{"formula": "NH4At", "sg": "Imm2", "case": "-2% biaxial strain in the (001) plane", "xc": "PET-MAD-S 1.6 (machine-learned potential)", "atomic volume [Å³/atom]": 17.5}
{"formula": "Sn5Se6 (tin selenide)", "sg": "C2/m", "xc": "r²SCAN+rVV10", "remark": "doubtful: it includes the strain energy of another functional's geometry", "heat of formation [eV/atom]": -0.42}
{"formula": "In5N2P2As", "sg": "R3m", "case": "+1.6% biaxial strain in the (0001) plane", "xc": "r²SCAN+SOC", "DOS near EF (about ±0.2 eV) [states/eV per atom]": 0.068}
{"formula": "ZnC4H4SeS3", "sg": "P1", "case": "at 2 GPa", "xc": "PBEsol", "unit-cell parameter a [Å]": 5.589, "b-axis length [Å]": 5.768, "c [Å]": 7.284, "density ρ [g/cm^3]": 2.453, "average distance from each atom to its closest neighbor [Å]": 1.444, "distance from zinc to the closest atom in its first coordination shell [Å]": 2.287}
{"formula": "Na2BrCl", "sg": "P4/nmm", "case": "2 + 2 superlattice", "xc": "TASK", "calculated energy gap [eV]": 7.94}
{"formula": "Mg4SSe3", "sg": "Pm-3m", "case": "at 6 GPa", "xc": "DD-PBE0", "calculated lowest direct band-gap energy E_dir [eV]": 3.042}
{"formula": "AuAt", "sg": "F-43m", "xc": "PBEsol", "longitudinal wave speed cL in a polycrystal [km/s]": 2.332, "aggregate shear-wave velocity VS [km/s]": 0.837, "Debye temperature (elastic) [K]": 86.22}
{"formula": "Tl-Bi compound Tl4Bi", "sg": "P-3m1", "xc": "HSE06", "remark": "without LO-TO splitting", "maximum zone-center phonon frequency (no LO-TO splitting) [cm-1]": 76}
{"formula": "GeSiC", "sg": "P3m1", "xc": "HSE06", "DOS near EF (about ±0.2 eV) [states/eV per atom]": 0.144}
{"formula": "Mg-Cu-Al-Zn compound Mg8Cu2AlZn", "sg": "P422", "xc": "PBEsol", "atomic volume [Å³/atom]": 18.8}
{"formula": "Au2KRbSeS", "sg": "Amm2", "xc": "PET-MAD-S 1.6 (machine-learned potential)", "atomic volume [Å³/atom]": 30.6}
{"formula": "MgCd4SeTe4", "sg": "R3m", "xc": "r2SCAN", "heat of formation [eV/atom]": -0.69}
{"formula": "Ga2InTeSe2", "sg": "P3m1", "case": "+3.6% biaxial strain in the (0001) plane, other dimensions held", "xc": "HSE06+D3(BJ)", "calculated lowest direct band-gap energy E_dir [eV]": 0.392, "total energy per atom referenced to zero strain [meV atom⁻¹]": 22.49, "average in-plane stress (tensile positive) [GPa]": 3.451}
{"formula": "Ga5PAs3Sb", "sg": "R3m", "xc": "PBEsol", "softest optical mode frequency at q = 0 (negative if unstable) [cm-1]": 37.65, "mean κ_lat (T = 300 K) [W/mK]": 18.92, "κ_lat ⊥ c at 300 K [W/mK]": 21.96, "average lattice thermal conductivity of the isotopically pure crystal at 300 K [W/mK]": 19.27}
{"formula": "Co2ZrBSi", "sg": "I4mm", "xc": "SevenNet-l3i5 (machine-learned potential)", "compression modulus [GPa]": 213}
{"formula": "Ir-Cu compound Ir3Cu", "sg": "R-3m", "xc": "r2SCAN", "compression modulus [GPa]": 311}
{"formula": "GaIn3Se3S", "sg": "Cm", "case": "+1% uniaxial strain along [001]", "xc": "HSE06+D3(BJ)", "remark": "without LO-TO splitting", "maximum zone-center phonon frequency (no LO-TO splitting) [cm-1]": 297}
{"formula": "AlBiSe (aluminum bismuth selenide)", "sg": "P21/m", "case": "+1.2% uniaxial strain along [010]", "xc": "rVV10", "atomic volume [Å³/atom]": 30.8}
{"formula": "hafnium disulfide", "sg": "R-3m", "case": "at 0.5 GPa", "xc": "vdW-DF2", "remark": "without LO-TO splitting", "maximum zone-center phonon frequency (no LO-TO splitting) [cm-1]": 316, "measured": "HfS2 (1T, P-3m1) at ambient pressure: highest zone-centre phonon = 340.2 cm⁻¹ (300 K, Raman scattering)"}
{"formula": "silver gallium sulfide", "sg": "R-3m", "xc": "r2SCAN", "density ρ [g/cm^3]": 4.920, "average distance from each atom to its closest neighbor [Å]": 2.378, "unit-cell parameter a [Å]": 3.586, "c [Å]": 21.97, "shortest Ag nearest-neighbor distance [Å]": 2.354, "measured": "AgGaS2 (I-42d): density = 4.7 g/cm³"}
{"formula": "Ca-Ag-Al-Sn compound Ca3AgAl3Sn2", "sg": "P-62m", "xc": "HSE06", "remark": "doubtful: it includes the strain energy of another functional's geometry", "heat of formation [eV/atom]": -0.45}
{"formula": "Rb2KCl3", "sg": "P-3m1", "xc": "HSE06", "calculated lowest direct band-gap energy E_dir [eV]": 6.252}
{"formula": "Sb2Se5", "sg": "C2/c", "xc": "PBEsol", "atomic volume [Å³/atom]": 26.1}
{"formula": "PbB2S3F2", "sg": "P31m", "xc": "BEEF-vdW", "atomic volume [Å³/atom]": 18.1}
{"formula": "Ba2Y2O5 (barium yttrium oxide)", "sg": "C2/m", "xc": "HSE06", "calculated energy gap [eV]": 4.38}
{"formula": "Ag-Sn-Bi compound AgSn2Bi3", "sg": "Cc", "xc": "HISS", "atomic volume [Å³/atom]": 36.7}
{"formula": "GdZnAsO", "sg": "R-3m", "xc": "HSE06", "calculated energy gap [eV]": 1.41}
{"formula": "Mo-W-Co compound MoW2Co", "sg": "Ama2", "xc": "r2SCAN", "heat of formation [eV/atom]": 0.15}
{"formula": "hexagonal molybdenum phosphide", "xc": "r2SCAN", "DOS near EF (about ±0.2 eV) [states/eV per atom]": 0.376, "average Fermi velocity [10⁵ m/s]": 6.373, "Voigt–Reuss–Hill shear modulus [GPa]": 146.6, "modulus of elasticity (Hill average) [GPa]": 362.6, "single-crystal elastic constant C11 [GPa]": 366.8, "single-crystal elastic constant C12 [GPa]": 122.4}
{"formula": "SeTe2", "sg": "P1", "xc": "LDA", "softest optical mode frequency at q = 0 (negative if unstable) [cm-1]": 52.50}
{"formula": "Pt-Ni-Cu-Al compound PtNiCuAl3", "sg": "P4mm", "xc": "vdW-DF2", "heat of formation [eV/atom]": -0.56}
{"formula": "In-Sn compound In3Sn", "sg": "Pmmn", "xc": "r2SCAN", "remark": "doubtful", "DOS near EF (about ±0.2 eV) [states/eV per atom]": 0.448}